DFT results

Task: estimate the OFR2 result for GaCu₂LaGe (I4mm).
Answer: near-Fermi-level density of states (DOS, window half-width ≈ 0.2 eV) 0.373 states/eV per atom

Q: What does r2SCAN give for tetragonal SiS2 (I-42d)?
A: The a-axis lattice constant is 5.546 angstrom, the cell parameter along the c axis is 8.695 angstrom, the volumetric mass density is 2.290 g cm⁻³ and the mean nearest-neighbour (NN) spacing is 2.136 angstrom.
In experiments on it, a = 5.42, c = 8.718 Å (X-ray diffraction). In experiments on SiS2 (orthorhombic, Ibam), the density is 2.02 g/cm³.